Calculated properties

Within HSE06, the diamond cubic Si(111) surface [Fd-3m] (H-terminated 18.9 Å slab) is found to have a computed band-gap energy of 1.49 eV. Measurements on bulk Si (adamantine, Fd-3m) find a band gap of 1.12 eV (300 K).
Within MACE-MPA-0 (machine-learned potential), Sn4Sr2PbBaO12 [P4/mmm] is found to have an average volume per atom of 14.1 Å^3/atom.
A neutral germanium-on-bismuth antisite defect (Ge_Bi) (site 1 of 2) in a sheet of GeBi2Te4 (28-atom supercell) was studied in PBEsol (remark: doubtful), where its electron work function equals 5.16 eV.
Within PBEsol, the Ti2CN(11-20) surface [R-3m] (7.5 Å thick film) is found to have an average nearest-neighbor distance of 2.043 Å, a geometric slab thickness excluding atomic radii of 6.066 Å and a shortest nearest-neighbor distance of 1.982 Å.
Ag [Fm-3m] was studied in r2SCAN+SOC (remark: doubtful), where its density of states N(E) averaged over approximately E_F ± 0.4 eV equals 0.314 states/eV per atom.
Within PBEsol, intermetallic Mn3Co [Pm-3m] (remark: doubtful) is found to have a bulk modulus of 311 GPa.
A (100) film of VO2 (about 9 Å thick, with S for the outermost O) was studied in PBE+U, where its magnetization M equals 0.36 μB per atom.
A sheet of MoReS4 [Pmma] (2 layers) was studied in LDA, where its electron work function equals 4.68 eV.
Within PET-OMat-S (machine-learned potential), In [Im-3m] is found to have an average volume per atom of 27.7 Å^3/atom. When In (I4/mmm) is measured, the volume is 26.14 Å³/atom (diffraction).
Within PBE, a neutral vacant silicon site (Va_Si) in Ti2SiGe [Pmmm] (32-atom supercell) is found to have an average outward breathing displacement of the defect's nearest neighbours of -0.021 Å and a greatest distance moved by any host atom of 0.132 Å.
the Ga3NO3(0001) surface [P63/m] (7.8 Å thick film) was studied in HSE06@PBE, where its computed lowest direct band-gap energy E_dir equals 2.068 eV.
the beta-AlGaO3(100) surface [C2/m] (11.9 Å thick film) was studied in PBE, where its computed band-gap energy equals 3.09 eV. Experiment gives AlGaO3 (alloy, R-3c) a band gap of 6.45 eV (film, XPS energy-loss onset).
Al4P3As [Pm] was studied in r²SCAN, where its lattice parameter a equals 6.403 Å, its b-axis lattice constant equals 3.898 Å, its c-axis length equals 6.748 Å and its ∠(a, c) of the conventional cell equals 90.00 °.
corundum-type Co2O3 was studied in SevenNet-l3i5 (machine-learned potential), where its shear modulus (VRH average) equals 54.60 GPa, its Young's modulus (Voigt–Reuss–Hill average) equals 157.2 GPa, its elastic tensor component C11 equals 545.9 GPa, its elastic tensor component C12 equals 464.5 GPa, its elastic tensor component C13 equals 390.5 GPa and its elastic tensor component C33 equals 442.4 GPa.
The (100) surface of Hf2Si [I4/mcm] (9.7 Å film) was studied in LDA, where its electron work function equals 3.31 eV.
The (0001) face of strontium cadmium arsenide (SrCd2As2) [P-3m1] (7.3 Å thick film) was studied in HSEsol, where its computed band-gap energy equals 1.03 eV.
A silver atom occupying a magnesium lattice site (Ag_Mg) in SnZnMgGeO6 [R3] (on 1 of 4 sublattice sites) was studied in PBEsol, where its substitution energy equals 6.75 eV.
the TiSc2SiO7(010) surface [Cm] (13.0 Å thick film) was studied in r²SCAN, where its IP equals 6.49 eV.
Within HSE06@PBE, the zincblende AlP(110) surface [F-43m] (9.7 Å thick film) is found to have a computed lowest direct band-gap energy E_dir of 2.052 eV. Experimentally, bulk AlP (F-43m) has a smallest direct gap of 3.62 eV (experimental value from Madelung's handbook).
Within PBEsol, barium chromium arsenide (BaCr2As2) [I4/mmm] (remark: not the ground state) is found to have a computed band-gap energy of 0.00 eV. In experiments on it, the band gap is 0 eV (ThCr2Si2 type tetragonal, metallic, no gap).
zirconium tantalum carbide (ZrTaC2) [P4/mmm] was studied in r2SCAN+D3(BJ)-ATM, where its shear modulus (VRH average) equals 210.4 GPa, its Young's modulus (Voigt–Reuss–Hill average) equals 507.4 GPa, its polycrystalline Poisson's ratio ν (Hill average) equals 0.206, its longitudinal wave velocity of the polycrystalline aggregate equals 7.414 km s⁻¹, its aggregate shear-wave velocity V_S equals 4.513 km s⁻¹ and its θ_D from the mean sound velocity equals 650.1 K.
A neutral Pd vacancy in PdPb2 [I4/mcm] (24-atom cell) was studied in PBE, where its density of states N(E) averaged over approximately E_F ± 0.4 eV equals 0.460 states/eV per atom.
A neutral tin-on-lead antisite defect (Sn_Pb) (next to 4 S and 2 Se) in Sn4Pb2S3Se3 [Pm] (24-atom supercell) was studied in PW91 (remark: doubtful: the k-points may have missed a band edge, or a crossing of bands), where its computed energy gap between occupied and unoccupied states equals 0.117 eV.
Within PBE+D3(BJ), the CsCl-type MgAu(110) surface (13.8 Å thick film) (remark: doubtful: it includes the strain energy of another functional's geometry) is found to have an E_surf of 1.36 J/m².